{"compound": "TaN", "space_group": "Fm-3m, cubic", "system": "lattice fixed to that of ZrN", "method": "PET-OMat-S (machine-learned potential)", "incompressibility [GPa]": 214, "measured": "unstrained TaN (phase not stated): bulk modulus 288 GPa"}
{"compound": "LiY3Pd2Zn2", "space_group": "R-3m, rhombohedral", "method": "WC", "computed E_gap [eV]": 0.00}
{"compound": "Ba2YTi3O8", "space_group": "P4/mmm", "method": "PW91", "formation energy [eV atom⁻¹]": -3.19}
{"compound": "CuO2", "space_group": "Fd-3m, cubic", "method": "PBE", "mean density of states in a window of roughly ±0.4 eV centred on EF [states/eV per atom]": 0.774, "spin polarisation of the electronic states near the Fermi level [%]": 62.23, "highest spin moment of any atom [μ_B]": 0.329}
{"compound": "Fe2PdCo", "space_group": "P3m1", "method": "PBEsol", "total magnetic moment per atom [μB per atom]": 1.79}
{"compound": "ScTaGa2As2", "space_group": "F222", "system": "+1% biaxial strain in the (100) plane", "method": "PBEsol", "average volume per atom [Å3/atom]": 16.9}
{"compound": "In5GaP2As4", "space_group": "Cm", "method": "PBE", "formation energy [eV atom⁻¹]": -0.24}
{"compound": "alpha-quartz GeO2", "space_group": "P3221, trigonal", "method": "rigid-ion Morse (force field)", "average volume per atom [Å3/atom]": 16.6, "measured": "volume 13.54 Å³/atom (298 K, diffraction)"}